1. ScBa2NbO6 [#123], +3% biaxial strain in the (001) plane: B3LYP+D3(BJ)-ATM calculated Eg^dir 2.272 eV
2. Sc2GaN3 [#164]: HSEsol calculated Eg^dir 3.158 eV
3. GeInSbTe4, 2D form: HSE calculated Eg^dir 1.161 eV
4. ordered Sn0.5Si0.5O2 [#187]: HSE06@PBE calculated Eg^dir 4.771 eV
5. MgSiP2 (magnesium silicon phosphide) [#33]: HSE06@PBE calculated Eg^dir 2.622 eV [experiment: MgSiP2 (chalcopyrite, I-42d): band gap = 2.34 eV (UV-vis-NIR transmittance)]
6. Sc2GaAl3N6 [#8], -2% biaxial strain in the (100) plane: GGA-PBE calculated Eg^dir 1.396 eV
7. PbPS3, 2D form, +4% biaxial strain in its plane: HSE calculated Eg^dir 2.516 eV
8. PbTiO3 (lead titanate) [#194]: HSE calculated Eg^dir 3.336 eV
9. ordered Mg0.375Zn0.625O [#6], +2% uniaxial strain along [001]: r²SCAN calculated Eg^dir 2.047 eV
10. V2O5 (vanadium pentoxide), 2D form: GGA-PBE calculated Eg^dir 1.802 eV
11. ordered Mg0.75Zn0.25O [#156], -3% biaxial strain in the (11-20) plane: PBE0 calculated Eg^dir 4.680 eV
12. Cs2AgBiF6 [#225]: PBEsol+D3(BJ) calculated Eg^dir 3.296 eV
13. 1T-hafnium diselenide: revTPSS calculated Eg^dir 1.428 eV [experiment: smallest direct gap = 2.02 eV (1T, reflectivity)]
14. zincblende silicon carbide: GFN1-xTB (tight binding) calculated Eg^dir 3.830 eV [experiment: smallest direct gap = 6.0 eV (cubic, 300 K)]
15. Sc2YAlN4 [#8]: r2SCAN+D3(BJ)-ATM calculated Eg^dir 1.715 eV
16. ordered W0.75Mo0.25S2 [#187], +1.5% biaxial strain in the (0001) plane: r2SCAN+rVV10 calculated Eg^dir 1.430 eV [experiment: W0.75Mo0.25S2 (alloy, P63/mmc): band gap = 2.27 eV (1 layer, 300 K, scanning tunnelling spectroscopy)]
17. Ba2SrWO6 [#148], +0.5% uniaxial strain along [0001]: GGA-PBEsol calculated Eg^dir 3.026 eV
18. Sc6InN7 [#166], at 6 GPa: revTPSS calculated Eg^dir 1.122 eV
19. PbSnO2 [#129]: rev-vdW-DF2 calculated Eg^dir 1.673 eV
20. La3AlO6 [#156]: PBE0@PBE calculated Eg^dir 5.028 eV
21. CuTe2I [P21/c], +2.25% shear strain between [001] and [010]: HSE calculated Eg^dir 1.615 eV [experiment: unstrained CuTe2I (P21/c): optical gap = 1.2 eV (single crystal, 298 K, spectral reflectance)]
22. TlO4Cl [#216], -1.5% biaxial strain in the (001) plane: HSE calculated Eg^dir 6.325 eV
23. alpha-Zn3P2 [P42/nmc], -3% uniaxial strain along [110]: HSE06@PBE calculated Eg^dir 0.897 eV [experiment: unstrained Zn3P2 (P42/nmc): band gap = 1.5 eV]
24. Na3Cl2Br [#139]: GW (G0W0 from PBE) calculated Eg^dir 7.474 eV
25. corundum-type indium oxide: HSE calculated Eg^dir 2.795 eV [experiment: In2O3 (Ia-3): optical gap = 3.7 eV (roughly, the onset of strong absorption, above a weak onset, at an unstated temperature)]
26. double perovskite Ba2CaMoO6: WC calculated Eg^dir 2.189 eV
27. InAl3N4 [Cm], -0.5% uniaxial strain along [001]: GGA-PBEsol calculated Eg^dir 2.233 eV
28. WZ indium arsenide, at 0.5 GPa: HSE calculated Eg^dir 0.237 eV [experiment: InAs (wurtzite, P63mc): band gap = 0.44 eV (nanostructure, 300 K, polarized photocurrent spectroscopy)]
29. ordered WS1.5Se0.5 [#8]: PBE+D3(BJ) calculated Eg^dir 1.513 eV
30. zincblende cadmium telluride: RPBE+U+SOC calculated Eg^dir 0.334 eV [experiment: band gap = 1.5 eV (zinc blende)]
31. Zn2CdHgS4 [#111]: GGA-PBEsol calculated Eg^dir 0.718 eV
32. MgZnSSe [P3m1], +2% biaxial strain in the (0001) plane: HSE06@PBE calculated Eg^dir 2.541 eV